compound & space group & system & functional & remark & volume [Å³/atom] & experiment \\
\hline
Ta4AlC3 & P63/mmc & - & r2SCAN, at 300 K with vibrations & - & 12.8 & volume = 12.64 Å³/atom (293 K, diffraction) \\
L12 YPd$_{3}$ & No. 221 & - & MACE-MPA-0 (a learned potential that was trained on PBE), at its own relaxed structure and not DFT's & - & 18.1 & volume = 16.89 Å³/atom (diffraction) \\
α-SrSiO3 & C2/c & - & r2SCAN+D3 & - & 14.7 & volume = 14.87 Å³/atom (293 K, diffraction) \\
B2 RuAl & No. 221 & - & r2SCAN+D4 & - & 13.2 & volume = 13.39 Å³/atom (diffraction) \\
rock-salt NaBr & No. 225 & - & r²SCAN & - & 26.4 & volume = 26.65 Å³/atom (305 K, diffraction) \\
GdAlO$_{3}$ perovskite & No. 62 & - & r2SCAN+rVV10 & - & 10.3 & volume = 10.38 Å³/atom (295 K, diffraction) \\
Y$_{2}$Fe$_{14}$B & No. 136 & - & r2SCAN+D4 & - & 13.3 & volume = 13.54 Å³/atom (diffraction) \\
Sm$_{4}$GaSbS$_{9}$ & No. 41 & - & optB88-vdW & - & 23.0 & volume = 22.52 Å³/atom (293 K, diffraction) \\
T′-Nd$_{2}$CuO$_{4}$ & - & - & HSEsol & - & 13.3 & volume = 13.53 Å³/atom (diffraction) \\
monoclinic WO3 & P21/c & - & HSEsol & - & 13.5 & volume = 13.24 Å³/atom (diffraction) \\
B35 FeGe & - & - & optB86b-vdW & - & 14.1 & FeGe (P213): volume = 12.89 Å³/atom (diffraction) \\
NaCl-type GdAs & - & - & PBE0 & - & 25.6 & volume = 25.08 Å³/atom (diffraction) \\
Co2B & I4/mcm & - & r2SCAN0 & - & 9.3 & volume = 8.85 Å³/atom (diffraction) \\
HfB2O5 & P21/c & - & GGA-PBE & - & 8.7 & - \\
K$_{3}$B$_{6}$O$_{10}$Br & No. 160 & - & BLYP & - & 14.0 & volume = 13.08 Å³/atom (293 K, diffraction) \\
Hg$_{3}$AsS$_{4}$Cl & No. 186 & - & r²SCAN & - & 25.1 & - \\
Cs-I & - & - & HSE & - & 121.1 & volume = 111.66 Å³/atom (78 K, diffraction) \\
gamma-CuI & - & - & r2SCAN+rVV10, at 300 K with vibrations & - & 27.1 & volume = 27.74 Å³/atom (diffraction) \\
Zr$_{2}$Co & No. 140 & - & optB86b-vdW & - & 17.9 & volume = 18.62 Å³/atom (diffraction) \\
Ag$_{7}$PbP$_{3}$S$_{12}$ & No. 14 & - & HSEsol & it relaxed far from the starting structure & 21.4 & volume = 21.37 Å³/atom (293 K, diffraction) \\
orthorhombic YAlO$_{3}$ & - & - & optB86b-vdW & - & 10.3 & YAlO3 (P63/mmc): volume = 12.34 Å³/atom (diffraction) \\
Ti3O5(OH)2 & C2/m & - & PBE+D3 & - & 11.6 & volume = 11.31 Å³/atom (300 K, diffraction) \\
calcite-type FeBO$_{3}$ & - & - & B3LYP & - & 9.2 & volume = 8.95 Å³/atom (diffraction) \\
BaZnOS & No. 63 & - & r²SCAN & - & 19.7 & volume = 19.47 Å³/atom (240 K, diffraction) \\
NbMn2 & P63/mmc & - & BEEF-vdW & - & 13.5 & - \\
Fe$_{7}$C$_{3}$ & No. 62 & - & r2SCAN, at 300 K with vibrations & - & 9.2 & volume = 9.31 Å³/atom (diffraction) \\
Ba$_{4}$Ge$_{3}$S$_{9}$Cl$_{2}$ & No. 173 & - & GGA-PBEsol & - & 27.4 & volume = 27.96 Å³/atom (293 K, diffraction) \\
Bi$_{2}$I$_{4}$O$_{13}$ & No. 19 & - & vdW-DF3-opt2 & - & 15.5 & volume = 15.62 Å³/atom (163 K, diffraction) \\
orthorhombic CrB & - & - & HSE & - & 8.4 & volume = 8.50 Å³/atom (diffraction) \\
pyrite-type NiS2 & Pa-3 & - & AM05 & - & 14.0 & volume = 15.24 Å³/atom (135 K, diffraction) \\
B20 MnSi & No. 198 & - & HSE06+D3 & - & 12.3 & volume = 11.84 Å³/atom (diffraction) \\
chalcopyrite ZnSiP2 & I-42d & on the r2SCAN structure & AFQMC & in a supercell of 8 atoms, carried to the infinite crystal by the RPA & 19.0 & - \\